| crystal | symmetry | case | expt. | theory | remark | result |
|---|---|---|---|---|---|---|
| AlCd2CuTe4 | No. 121 | - | - | LDA | - | conduction-band effective mass 0.08 m0 |
| Ga2InSe4 | No. 111 | - | - | MS2 | - | density of states within about 0.2 eV of the Fermi energy 0.320 states/eV per atom |
| BeGe2HgP4 | No. 5 | - | - | HSE06 | - | a-axis lattice constant 7.672 Å; b lattice parameter 10.72 Å; c lattice constant 5.426 Å; calculated density 5.037 g/cm3; mean nearest-neighbor separation 2.277 Å |
| Hf6SnBi2 | P-62m | +3% uniaxial strain along [0001], other dimensions held | - | r2SCAN | - | mean nearest-neighbor separation 2.919 Å; min. Bi–1NN distance 2.941 Å; d_max from Bi to its first coordination shell 3.133 Å |
| Cu3HgPd | No. 15 | - | - | HSE12 | - | density of states within about 0.2 eV of the Fermi energy 0.209 states/eV per atom |
| GaNi5Ti4 | No. 123 | - | - | r2SCAN | - | cell volume per atom 13 A^3/atom |
| AgAlCu2 | No. 6 | -1.2% uniaxial strain along [010] | - | EAM (force field) | - | strain energy E_s 0.637 meV atom⁻¹; uniaxial stress (tension positive) -1.177 GPa |
| PoAsBr | P3m1 | - | - | rev-vdW-DF2 | doubtful: the gap is so narrow that the bands may be inverted | m_h* (harmonic average over directions) 0.157 m0 |
| GeLi2Se4Sr | No. 121 | - | - | AM05 | - | computed minimum direct band gap 1.492 eV |
| O4TaY | No. 36 | +3% uniaxial strain along [001] | unstrained O4TaY (P2/c): volume 12.25 Å³/atom (diffraction) | r2SCAN | - | cell volume per atom 13 A^3/atom |
| Al4Ga2PSb5 | No. 156 | - | - | HSE12 | - | computed minimum direct band gap 0.836 eV; median photon energy of the optical transitions 4.438 eV |
| hexagonal Co3N | - | no spin | - | LDA | doubtful: it includes the strain energy of another functional's geometry | energy difference ΔE relative to the calculation started from ferromagnetic (FM) order -6.57 meV per Co atom |
| antiperovskite GeOSr3 | No. 62 | +2.4% uniaxial strain along [010], other dimensions held | - | HSE06 | doubtful: the k-mesh, or the interpolation on it, may be too coarse | computed minimum direct band gap 0.783 eV |
| Fe6Pt3PdNi2 | P4/mmm | - | - | PBEsol+DMFT | - | largest long-lived d-shell local moment in the paramagnetic state 2.575 Bohr magnetons; maximum instantaneous local moment of a d shell 2.797 Bohr magnetons |
| IrZn7 | Fm-3m | - | - | SevenNet-l3i5 (machine-learned potential) | without LO-TO splitting | highest Γ-point phonon frequency 185 cm-1 |
| Cd5SSeTe3 | Cm | +1.5% biaxial strain in the (001) plane | - | BEEF-vdW | - | computed band gap 0.4 eV |